DFT results

Task: estimate the HSE06 result for orthorhombic Ba₂SrI₆ [Immm].
Answer: theoretical band gap 4.27 eV

Task: estimate the r²SCAN+rVV10 result for NbO2Cl [P21/m].
Answer: density 3.65 g/cm³, energy above competing phases 16 meV/atom and cohesive energy 5.96 eV/atom

Q: What does HSE06 give for rhombohedral SnBi₂Po₂Te₂ [R3̄m]?
A: The theoretical least direct gap is 0.42 eV.

Q: What does HSE06 give for columbite MgNb₂O₆?
A: The volume is 11.3 Å³/atom.
In the lab, MgNb2O6 (Pbcn) shows a volume of 11.31 Å³/atom (diffraction).

Task: estimate the r²SCAN's bands fitted to HSE06's (with spin-orbit coupling) result for Hg2NbCl7 [Cc] (temperature: 300, bands: hse06, carriers: holes, doping: 19).
Answer: band gap of the bands used, in HSE06 with spin-orbit coupling 2.58 eV

Q: What does r²SCAN give for orthorhombic Tl₂Ba₂O₅ [Pnma] (remark: without LO-TO splitting)?
A: The highest zone-center phonon frequency is 597 cm-1.

Q: What does PBE give for tetragonal NaIn₂Pb [P4/mmm]?
A: The formation energy is -0.10 eV/atom.

Task: estimate the r²SCAN result for trigonal Li₅Ga₄ [P3̄m1].
Answer: lowest plasma frequency of any direction 4.62 eV, highest plasma frequency of any direction 5.04 eV, root-mean-square Fermi velocity 9.79 10⁵ m/s, resistivity times mean free path 21.7 10⁻¹⁶ Ω m², resistivity times mean free path, along the best axis 20.0 10⁻¹⁶ Ω m² and resistivity times mean free path, along the worst axis 22.7 10⁻¹⁶ Ω m²